We ran LAK on SnSSe (Cc, monoclinic) and found that its formation energy is -0.44 eV/atom.
When PbCd2Te3 (Cc, monoclinic) is calculated with DFT-LDA (remark: doubtful: it includes the strain energy of another functional's geometry), the formation energy is -0.23 eV/atom.
As measured, Ca2Si (Pnma) has a band gap of 0.9 eV (298 K, from conductivity slope or optical absorption edge, not stated which). When dicalcium silicide (Ca2Si) (Fm-3m, cubic) is calculated with HSE06 hybrid DFT, the calculated band gap is 1.04 eV.
We ran AM05 on SrAuAs (P6_3/mmc, hexagonal) and found that its volume is 24.2 Å³/atom.
When MnCo2Pb3 (Cmmm, orthorhombic) is calculated with DFT (PBEsol), the longitudinal speed of sound in a polycrystal is 3.640 km/s, the transverse speed of sound in a polycrystal is 1.927 km/s and the elastic Debye temperature is 241.4 K.
When HfSn2S6 (R-3, rhombohedral) is calculated with optPBE-vdW (remark: without LO-TO splitting), the highest zone-center phonon is 314 cm-1.
We ran r2SCAN meta-GGA on chalcopyrite magnesium silicon arsenide (at 1 GPa) and found that its change in volume is -1.481 %.
Experiment gives CdP4 (P21/c) a volume of 20.67 Å³/atom (diffraction). When cadmium tetraphosphide (CdP4) (P2_1/c, monoclinic) is calculated with PET-OMAD-S (machine-learned potential), the volume is 20.1 Å³/atom.
We ran PET-OMAD-S (machine-learned potential) on Cr4Ru (I4/m, tetragonal) (-2% biaxial strain parallel to (001)) (remark: without LO-TO splitting) and found that its highest zone-center phonon is 315 cm-1.
We ran WC on La2Rh4NiPdB2 (I4/mmm, tetragonal) and found that its volume is 15.1 Å³/atom.
We ran DFT-LDA on Cs2NaIrCl6 (Fm-3m, cubic) and found that its birefringence (extraordinary less ordinary index) is 0.000.
When MgTl2SiTe4 (I-42m, tetragonal) is calculated with r2SCAN meta-GGA, the volume is 32.5 Å³/atom.